Computed values

Task: estimate the PBE+D3(BJ) result for Ge1 S1 Se1 (P3m1).
Answer: E_f -0.23 eV per atom

Q: What does PET-MAD-S 1.6 (machine-learned potential) give for As1 Ga6 Sb5 (Cm) (+0.5% (001) biaxial strain)?
A: The volume is 28.0 Å³ per atom.

Q: What does PBEsol give for ordered MgS₀.₅Te₀.₅ (P3m1) (+2% (0001) biaxial strain)?
A: The a-axis lattice constant is 4.379 angstrom, the c lattice constant is 13.46 angstrom, the calculated density is 3.095 g/cm³, the average nearest-neighbor distance is 2.559 angstrom, the smallest first-neighbour distance of tellurium is 2.723 angstrom and the maximum first-shell bond length around tellurium is 2.827 angstrom.

Task: estimate the SevenNet-0 (machine-learned potential) result for Au2 Pd1 Sn3 (R3̄c).
Answer: Voigt–Reuss–Hill shear modulus 7.43 GPa, isotropic Young's modulus in the Voigt–Reuss–Hill (VRH) scheme 21.54 GPa, c11 77.56 GPa, c12 70.89 GPa, c13 64.41 GPa and c33 95.14 GPa

Q: What does PBEsol give for a 2D form of ordered W₀.₅Mo₀.₅O₂?
A: The EA is 5.51 eV.

Q: What does rev-vdW-DF2 give for In2SbBi (P-4m2)?
A: The volume is 38.5 Å³ per atom.

Task: estimate the MACE-MPA-0 (machine-learned potential) result for Pd3 Pt1 Ru2 Si3 (Amm2) (+2% (001) biaxial strain).
Answer: strain energy per atom 7.323 meV atom⁻¹ and average in-plane stress (tensile positive) 4.096 GPa

Task: estimate the optB88-vdW result for SrCaSn2O6 (I-42m) (remark: doubtful: it includes the strain energy of another functional's geometry).
Answer: E_f -2.38 eV per atom

Task: estimate the GW (G0W0@PBE) result for Al1 In2 P3 (P3m1).
Answer: computed lowest direct bandgap 1.777 eV

Task: estimate the r²SCAN result for Br1 Cu1 I1 Li1 (P3m1) (remark: doubtful).
Answer: hole effective mass (harmonic mean over directions) 0.705 m_e

Task: estimate the PBE result for La1 Na1 O6 Sr1 Te1 (F4̄3m).
Answer: calculated density 5.783 g/cm³, average nearest-neighbor distance 2.140 angstrom, a-axis lattice constant 8.160 angstrom and average of the 6 shortest interatomic distances from the Na site 2.156 angstrom

Task: estimate the PBEsol result for Au2 O3 (Fdd2) (+2.4% uniaxial strain parallel to [001]).
Answer: a-axis lattice constant 10.39 angstrom, cell parameter along the b axis 12.75 angstrom, c lattice constant 4.003 angstrom, calculated density 11.07 g/cm³, average nearest-neighbor distance 1.979 angstrom and smallest first-neighbour distance of gold 1.960 angstrom
When Au2 O3 (Fdd2) is measured, a = 10.52, b = 12.827, c = 3.838 Å (diffraction, on the paper's own axes). When unstrained Au2 O3 (Fdd2) is measured, the density is 10.61 g/cm³.